First-principles data

Compound	Space group	System	Functional	Result	experimental value
Zr2InS3	No. 164	+0.8% biaxial strain in the (10-10) plane	PET-OMAD-S (machine-learned potential)	atomic volume 21 Å3/atom	-
Fe2PtCo	No. 139	-	PBEsol	ħω_p,c 5.326 eV; ρ × λ (directional average) 6.603 10⁻¹⁶ Ω m²; ab-plane ρ × λ 5.828 10⁻¹⁶ Ω m²; ρ0 × λ (∥ c) 8.994 10⁻¹⁶ Ω m²	-
NaMnSb	P4/nmm	-2% uniaxial strain along [110]	PBEsol	mean ε_trans 0.540 %	-
PbRu3O8	No. 12	-2% uniaxial strain along [001]	PBEsol	lattice parameter a 9.160 Å; b-axis lattice constant 6.466 Å; lattice parameter c 4.569 Å; D_calc 7.836 g/cm^3; average nearest-neighbor distance 1.954 Å; smallest first-neighbour distance of oxygen 1.904 Å	-
Cd2HgZnS4	No. 156	-	PBE+D3(BJ)	average electron effective mass 0.09 mₑ	-
hcp Sc	No. 194	+0.75% biaxial strain in the (10-10) plane	PBEsol	atomic volume 24 Å3/atom	unstrained Sc (P63/mmc): volume 25.00 Å³/atom (diffraction)
Hf3Ta2S2Se8	No. 8	+2% biaxial strain in the (010) plane	PBE+D3(BJ)	longest center-to-vertex distance in the Hf coordination polyhedron 2.739 Å; out-of-plane strain normal to (010) -0.495 %	-
NbVN2	No. 156	-	MS2	D(E) averaged from about 0.2 eV below to about 0.2 eV above EF 0.435 states/eV per atom; average vF 2.901 10⁵ m/s	-
GeSi2N4	No. 160	+3% uniaxial strain along [0001], other dimensions held	PET-OMat-S (machine-learned potential)	ΔE vs. the undeformed cell 15.26 meV per atom; tension-positive uniaxial stress 17.67 GPa	-
InGa5P6	No. 156	+5.4% shear strain between [1-100] and [11-20]	PBE0@PBE	calculated energy band gap 2.1 eV	-
La3Si2N3O4	No. 119	-	SevenNet-0 (machine-learned potential)	atomic volume 12 Å3/atom	-
ordered SnS1.5Se0.5	No. 26	+2.4% uniaxial strain along [010]	r2SCAN+D3(BJ)	average electron effective mass 0.34 mₑ	-